When CoPd (phase not stated) is measured, the ordered moment is 1.97 μB (for Co, neutron diffraction). vdW-DF2 gives CoPd [R$\bar{3}$m, No. 166] a density of states within about 0.2 eV of the Fermi energy of 1.132 states/eV per atom, a mean Fermi speed of 3.452 10⁵ m/s, a degree of spin polarisation around E$_F$ of -77.35 % and a largest local magnetic moment (spin contribution) of 1.874 μB.
In the lab, FeTe2 (Pnnm) shows a volume of 21.44 Å³/atom (diffraction). DFT (PBEsol) gives frohbergite (FeTe$_2$) a volume per atom of 20.3 Å3/atom.
As measured, CeO2 (Fm-3m) at ambient pressure has a volume of 13.18 Å³/atom (298 K, diffraction). PET-OMat-S (machine-learned potential) predicts that fluorite CeO2 [Fm-3m] (at 16 GPa) has a volume per atom of 12.6 Å3/atom.
In the lab, BP (F-43m) shows a Poisson's ratio of 0.19. GFN1-xTB (tight binding) gives BP [P$\bar{6}$m2, No. 187] a stiffness matrix element C44 of 1.20 GPa and a ν$_{VRH}$ of 0.288.
DFT (PBE) predicts that Re1 S2 Te2 V1 [P6̄m2] has a density of states within about 0.2 eV of the Fermi energy of 0.671 states/eV per atom, a degree of spin polarisation around E$_F$ of -22.23 % and a largest local magnetic moment (spin contribution) of 0.708 μB.
MS2 predicts that In$_3$Mg [P4/mmm, No. 123] (relaxed from Cmmm) (remark: doubtful: it includes the strain energy of another functional's geometry) has a structural energy difference relative to the P4/mmm form of 0.01 meV per atom.
PBEsol+SOC predicts that Sn$_2$LaKO$_6$ [P4/mmm, No. 123] ((110) in-plane biaxial strain of -1%) has a volume per atom of 13.2 Å3/atom.
Experiment gives CuSe (klockmannite, P63/mmc) a density of 6.122 g/cm³ (298 K, X-ray density). PBE+D3(BJ) predicts that CuSe [P4/nmm, No. 129] has a calculated density of 6.568 g cm⁻³, a mean NN distance of 2.425 Å, an a-axis length of 3.709 Å, a c-axis length of 5.238 Å and a smallest separation between any copper atom and another atom of 2.425 Å.
PET-MAD-S 1.6 (machine-learned potential) predicts that cubic La$_2$O$_3$ ((111) in-plane biaxial strain of +1.6%) has a strain-induced change in total energy of 4.715 meV per atom and a half-trace of the in-plane stress tensor (compression negative) of 2.560 GPa.
DFT (PBEsol) predicts that CdAuP3 [C2/m] (-2% biaxial strain in the (010) plane) has an a-axis length of 6.147 Å, a lattice constant b of 14.98 Å, a c-axis length of 4.750 Å, a calculated density of 6.923 g cm⁻³, a mean NN distance of 2.310 Å and a shortest P–neighbor distance in the first coordination shell of 2.194 Å.
r2SCAN meta-GGA gives a sheet of CdI2 a theoretical lowest direct band-gap energy E$_{dir}$ of 3.118 eV.
r2SCAN meta-GGA predicts that SnSi3Ge4 [R3m] (-2.25% biaxial strain in the (0001) plane) has a density of states within about 0.2 eV of the Fermi energy of 0.068 states/eV per atom.
MACE-MPA-0 (machine-learned potential) predicts that Ga2AlAs3 [Cm] (-1% uniaxial strain along [100]) has a strain-induced change in total energy of 0.702 meV per atom and a uniaxial stress (tension positive) of -0.953 GPa.
PBE+D3(BJ) predicts that Mo$_3$WS$_4$Se$_4$ [P3m1, No. 156] (remark: doubtful: the gap is so narrow that the bands may be inverted) has a conduction-band effective mass of 0.64 mₑ.
r2SCAN meta-GGA predicts that Au$_8$Ca$_3$ [Im$\bar{3}$m, No. 229] has a theoretical E$_g$ of 0.00 eV.
DFT (PBEsol) predicts that Zr$_2$YNaO$_6$ [Pmm2, No. 25] has a conduction-band effective mass of 0.51 mₑ.